spinel CuCr2Se4 was studied in SCAN, where its density of states N(E) averaged over approximately EF ± 0.4 eV equals 0.297 states/eV per atom, its spin polarisation in the vicinity of the Fermi level equals 44.02 % and its largest on-site spin moment equals 2.731 Bohr magnetons. Measurements on it find an ordered moment of 2.3179 μB (spinel, for Cr, 298 K, B site).

Mo3Pt [Pm-3m, no. 221] was studied in SCAN, where its V/N equals 15.1 Å³ per atom. Measurements on Mo3Pt (Pm-3n) find a volume of 15.50 Å³/atom (diffraction).

Within GLLB-SC, Sr3SiSe [P3m1, no. 156] (under 1 GPa) (remark: doubtful) is found to have a harmonic mean of the directional hole effective masses of 0.700 m0.

CoTiSn [P63/mmc] was studied in PBE, where its density of states N(E) averaged over approximately EF ± 0.2 eV equals 0.877 states/eV per atom.

Within r2SCAN, Zr3Nb3Ga2 [Pmm2] is found to have a density of states N(E) averaged over approximately EF ± 0.2 eV of 1.143 states/eV per atom.

InGaScAlO6 [Cm] (+3% uniaxial strain along [010]) was studied in r²SCANh, where its calculated minimum direct band gap equals 3.901 eV.

Mo2SeTe3 [P3m1, no. 156] ((0001) biaxial strain, ε = -2.25%) was studied in PBE (remark: doubtful), where its harmonic mean of the directional hole effective masses equals 0.673 m0.

Within SevenNet-0 (machine-learned potential), HfZrO4 [P-4m2, no. 115] is found to have a V/N of 11.5 Å³ per atom.

In5P2As3 [Imm2, no. 44] was studied in PET-MAD-S 1.6 (machine-learned potential), where its V/N equals 27.3 Å³ per atom.

TiRuIrAl [P4mm, no. 99] ((110) biaxial strain, ε = +2.4%) was studied in PBEsol, where its lattice constant a equals 3.048 Å, its unit-cell parameter c equals 6.126 Å, its density ρ equals 10.75 g cm⁻³, its mean NN distance equals 2.588 Å, its minimum first-shell distance around Ti equals 2.569 Å and its longest Ti–neighbour distance in the first coordination sphere equals 3.151 Å.

In2GaPAs2 [Immm] (at 4 GPa) was studied in PBEsol, where its longest In–neighbour distance in the first coordination sphere equals 2.816 Å and its volumetric strain equals -4.505 %.

TaMoCo3Ni3 [Pm, no. 6] was studied in WC, where its density of states N(E) averaged over approximately EF ± 0.2 eV equals 0.721 states/eV per atom.